Computed values

DFT-PBEsol predicts that CsCa4As3 (cesium calcium arsenide) (space group P4/mmm) (remark: doubtful) has a mean electronic dielectric constant ε_∞ of 6.574 and a static refractive index n(0) averaged over directions of 2.564.

DFT (LDA) predicts that Cu3AsSe4 (space group P-43m) has a near-Fermi-level density of states (DOS, window half-width ≈ 0.2 eV) of 0.375 states/eV per atom, a G_VRH of 20.79 GPa, a modulus of elasticity (Hill average) of 57.37 GPa, an elastic constant C11 of 98.90 GPa, an elastic constant C12 of 69.90 GPa and an elastic constant C44 of 26.47 GPa. In experiments on Cu3AsSe4 (I-42m), the shear modulus is 25.2 GPa (298 K, ultrasound) and the Young's modulus is 70 GPa (298 K).

MGGAC gives Cs3F2Cl (space group P-3m1) a calculated E_g of 6.18 eV.

DFT-HSE06 predicts that PtZn2Al intermetallic (space group P63/mmc) (remark: without LO-TO splitting) has an ω_max(Γ) of 356 1/cm.

DD-RSH-CAM gives Ca3SSe2 (space group Immm) a calculated E_g of 3.80 eV.

DFT-r2SCAN gives chalcopyrite CdGeP2 (remark: without LO-TO splitting) an ω_max(Γ) of 382 1/cm.

DFT-PBEsol predicts that NbMo5PtAl intermetallic (space group Pmm2) (remark: without LO-TO splitting) has an ω_max(Γ) of 342 1/cm.

DFT-HSE06 gives BeCdSn2SbAs3 (space group Cm) (-3.6% biaxial strain in the (001) plane, other dimensions held) a calculated E_g of 0.24 eV.

PET-OMAD-S (machine-learned potential) predicts that ordered In0.75Al0.25P0.5Sb0.5 (space group Cm) has a minimum optical phonon frequency ω_min at the Γ point (imaginary modes negative) of 34.59 1/cm.

DFT-HSE06 predicts that ordered BaZnSi0.5Ge0.5 (space group P-6m2) has a K_0 of 45 GPa.

DFT-PBEsol predicts that PtGaSi (platinum gallium silicide) (space group P4/nmm) has a ρ × λ parallel to the c axis of 14.24 10⁻¹⁶ Ω m².

DFT (LDA) predicts that MoSi2C3 (space group P63mc) has a near-Fermi-level density of states (DOS, window half-width ≈ 0.4 eV) of 0.299 states/eV per atom.

TPSS predicts that CrSi (chromium silicide) (space group P213) has a mean atomic volume of 11.8 A^3/atom. Experiment gives CrSi (P213) a volume of 12.33 Å³/atom (diffraction).

DFT-r2SCAN gives ZrAu intermetallic (space group P4/nmm) a theoretical density of 12.01 g/cm3, an average nearest-neighbor distance of 2.873 Å, a lattice parameter a of 3.542 Å, a c of 6.351 Å and a mean distance d_avg of the 14 nearest atoms from the Zr site of 3.188 Å.

DFT-HSE06 predicts that V2Pt3Zn intermetallic (space group P4/mmm) (+0.75% uniaxial strain along [001]) has a mean atomic volume of 14.0 A^3/atom.

DFT-PBEsol predicts that HfW5Ga2 intermetallic (space group P-4m2) has a K_0 of 242 GPa.

DFT-PBEsol predicts that Ta6PtAg intermetallic (space group Pm-3) has a mean atomic volume of 17.1 A^3/atom.

DFT-PBEsol gives Y2ZrC3 (yttrium zirconium carbide) (space group I4/mmm) a near-Fermi-level density of states (DOS, window half-width ≈ 0.2 eV) of 0.614 states/eV per atom, a G_VRH of 90.18 GPa, a modulus of elasticity (Hill average) of 226.9 GPa, an elastic constant C11 of 277.4 GPa, an elastic constant C12 of 107.1 GPa and an elastic constant C13 of 84.16 GPa.

DFT-PBEsol gives SrCuGa2Sn intermetallic (space group Imm2) (on the lattice of SrAuGa2Sn) an average nearest-neighbor distance of 2.713 Å and a mean distance d_avg of the 5 nearest atoms from the Cu site of 2.599 Å.

r2SCAN+rVV10 gives InCuSn intermetallic (space group F-43m) a mean atomic volume of 21.1 A^3/atom.

HSE06+D3(BJ) gives Sc2B (scandium boride) (space group P-3m1) (on the lattice of Sc2C) a near-Fermi-level density of states (DOS, window half-width ≈ 0.2 eV) of 0.841 states/eV per atom and an average v_F of 3.369 10⁵ m/s.

DFT-r2SCAN gives CsCl-type CoSi (+2.25% shear strain between [001] and [110]) (remark: without LO-TO splitting) an ω_max(Γ) of 315 1/cm. In experiments on unstrained CoSi (B20 cubic, P213), the highest zone-centre phonon is 423.4 cm⁻¹ (single crystal, 40 K, inelastic neutron scattering).

HISS predicts that GeSiCSn (space group Cc) (at 5 GPa) has a calculated E_g of 0.72 eV.

optPBE-vdW gives Y2S3 (yttrium sulfide) (space group P-3m1) a mean atomic volume of 25.9 A^3/atom. As measured, Y2S3 (P21/m) has a volume of 23.57 Å³/atom (293 K, diffraction).